Calculated properties

Q: What does WC give for half-Heusler yttrium palladium bismuthide in F-43m, No. 216?
A: The computed band gap is 0.00 eV.
Measurements on it find a band gap of 0.1 eV (4.6 K, scanning tunnelling spectroscopy).

Q: What does HSE06 give for Au3Cu5O4 in C2, No. 5?
A: The computed band gap is 1.60 eV.

Task: estimate the LDA result for Mn6RuPdN2 in P4/mmm (remark: doubtful).
Answer: computed band gap 0.00 eV

Task: estimate the GW (G₀W₀@PBE) result for Al3BN4 in P3m1, No. 156 (under 6 GPa).
Answer: computed band gap 6.10 eV

Task: estimate the PBEsol result for CuMnAs in Pmm2 (+0.5% biaxial strain in the (001) plane).
Answer: computed band gap 0.00 eV

Q: What does HSE06@PBE give for a 2D sheet of HgCl2 (mercury dichloride)?
A: The computed band gap is 3.82 eV.

Q: What does GW (G₀W₀@PBE) give for ordered Sn0.5Ge0.5Te in Cm, No. 8?
A: The computed band gap is 0.34 eV.

Q: What does HSE06@PBE give for α-CsPbI3 in Pm-3m?
A: The computed band gap is 1.86 eV.